First-principles data

## Be3Hg3Se4Te2 (space group No. 156)
DFT-PBEsol results
B0: 54 GPa

## SnGaAu (space group No. 216)
SevenNet-l3i5 (machine-learned potential) results
polycrystalline shear modulus in the Voigt-Reuss-Hill approximation: 5.65 GPa
modulus of elasticity (Hill average): 16.48 GPa
stiffness matrix element C11: 77.12 GPa
stiffness matrix element C12: 58.45 GPa
stiffness matrix element C44: 3.99 GPa
Voigt-Reuss-Hill Poisson ratio ν_VRH: 0.458

## InYCO (space group No. 186)
WC results
ΔHf: -1.18 eV/atom

## RuMoVTa (space group No. 99)
DFT-PBEsol results
B0: 257 GPa

## Al2AuNb (space group No. 123), +2% (100) biaxial strain
DFT-HSE06 results
softest optical mode frequency at q = 0 (negative if unstable): 65.40 cm⁻¹

## CrTiN2 (space group No. 123)
DFT-HSE06 results
calculated bandgap: 0.00 eV

## ZnHgMg2SeTe3 (space group No. 8)
DFT (LDA) results
remark: doubtful: it includes the strain energy of another functional's geometry
ΔHf: -0.57 eV/atom

## MgKPCl6 (space group No. 149), +3.6% (10-10) biaxial strain, out-of-plane dimension fixed
DFT-PBEsol results
softest optical mode frequency at q = 0 (negative if unstable): 51.02 cm⁻¹
average electronic part of the relative permittivity: 3.111
static refractive index n(0) averaged over directions: 1.764

## GaAl3As3Bi (space group No. 160)
DFT-PBEsol results
remark: without LO-TO splitting
ω_max(Γ): 356 cm⁻¹

## Zn3IrLa4 (space group No. 123)
r2SCAN+SOC results
mean atomic volume: 25.4 A^3/atom

## Au4Mg2Se3S5 (space group No. 1)
DFT-r2SCAN results
calculated bandgap: 0.70 eV

## Nb2TaSb3 (space group No. 44), external pressure of 1.5 GPa
DFT-r2SCAN results
largest Sb–ligand distance in the first coordination shell: 2.803 Å
relative volume change: -1.082 %

## Sn3TeSe8 (space group No. 166)
r2SCAN+rVV10 results
remark: without LO-TO splitting
ω_max(Γ): 248 cm⁻¹

## gamma'-MoC (space group P63/mmc), at 8 GPa
DFT (LDA) results
mean atomic volume: 9.9 A^3/atom

## HP-Bi2O3
PET-OMat-S+D3(BJ) (machine-learned potential) results
mean atomic volume: 15.6 A^3/atom
measured: Bi2O3 (P-421c): volume 16.88 Å³/atom (diffraction)

## MgCN2 (space group No. 166)
DD-r2SCANH results
calculated minimum direct band gap: 7.240 eV

## NbCaSbO6 (space group No. 8)
optPBE-vdW results
B0: 91 GPa

## GeSi2 (space group I41/amd), +2% uniaxial strain along [100]
DFT-PBEsol results
remark: without LO-TO splitting
ω_max(Γ): 481 cm⁻¹

## Sn2Ni (space group No. 225)
DFT-r2SCAN results
mean atomic volume: 20.2 A^3/atom

## La2Pd2PBiO2 (space group No. 99)
DFT-r2SCAN results
DOS within ~0.2 eV of EF: 0.473 states/eV per atom

## Hg5SSeTe3 (space group R3m), -2% uniaxial strain along [0001]
DFT-r2SCAN results
softest optical mode frequency at q = 0 (negative if unstable): 11.50 cm⁻¹

## LaZnGa2Al4 (space group P4/mmm)
PET-MAD-S 1.6 (machine-learned potential) results
ΔHf: -0.36 eV/atom

## Zn2GeO4 (space group No. 65)
DFT-HSE06 results
remark: without LO-TO splitting
ω_max(Γ): 753 cm⁻¹
measured: Zn2GeO4 (R-3): highest zone-centre phonon 802 cm⁻¹ (micro-Raman)

## Mg2SiO4 (space group No. 122)
DFT-r2SCAN results
mean atomic volume: 11.1 A^3/atom
measured: Mg2SiO4 (Pnma): volume 10.37 Å³/atom (295 K, diffraction)